First-principles data

Task: estimate the DFT-r2SCAN result for In2S7Sn3 (space group P21/m).
Answer: cell volume per atom 23 Å³ per atom

Q: What does r²SCAN+rVV10 give for ilmenite-type O3SbTl?
A: The cell volume per atom is 17 Å³ per atom.
Measurements on O3SbTl (P6322) find a volume of 17.40 Å³/atom (diffraction).

Task: estimate the DFT-r2SCAN result for N4SiTi3 (space group Pm-3m).
Answer: cell volume per atom 9 Å³ per atom

Task: estimate the DFT-r2SCAN result for BiO3Rh (space group Pnma).
Answer: cell volume per atom 12 Å³ per atom

Task: estimate the DFT-r2SCAN result for BaGd2O5Pt (space group P4/mbm).
Answer: cell volume per atom 14 Å³ per atom
In experiments on it, the volume is 14.40 Å³/atom (diffraction).

Q: What does r²SCAN+U give for BaCr2O4 (space group Pmmn)?
A: The cell volume per atom is 13 Å³ per atom.
In the lab, BaCr2O4 (Pmmn) shows a volume of 13.37 Å³/atom (diffraction).

Task: estimate the r²SCAN+U result for MgMo2O5 (space group Cmcm).
Answer: cell volume per atom 13 Å³ per atom

Task: estimate the r²SCAN+rVV10 result for As4Sn3 (space group P-43m).
Answer: cell volume per atom 28 Å³ per atom

Task: estimate the DFT-r2SCAN result for ordered Sr0.5Ca0.5F2 (space group R-3m).
Answer: cell volume per atom 15 Å³ per atom

Task: estimate the DFT-r2SCAN result for HfO4Sn (space group I41md).
Answer: cell volume per atom 12 Å³ per atom

Q: What does DFT-r2SCAN give for Be2K2O11Si3Zn2 (space group Imma)?
A: The cell volume per atom is 12 Å³ per atom.
When Be2K2O11Si3Zn2 (Imma) is measured, the volume is 12.18 Å³/atom (diffraction).

Q: What does DFT-r2SCAN give for MgCd4O5 (space group I-4)?
A: The cell volume per atom is 15 Å³ per atom.

Task: estimate the DFT-r2SCAN result for Gd3InO6 (space group R-3).
Answer: cell volume per atom 15 Å³ per atom

Q: What does r²SCAN+rVV10 give for BaV2O2F8 (space group P-1)?
A: The cell volume per atom is 13 Å³ per atom.

Q: What does r²SCAN+U give for CrO3V (space group R3c)?
A: The cell volume per atom is 10 Å³ per atom.

Task: estimate the r²SCAN+U result for F6NaRb2Ti (space group Immm).
Answer: cell volume per atom 15 Å³ per atom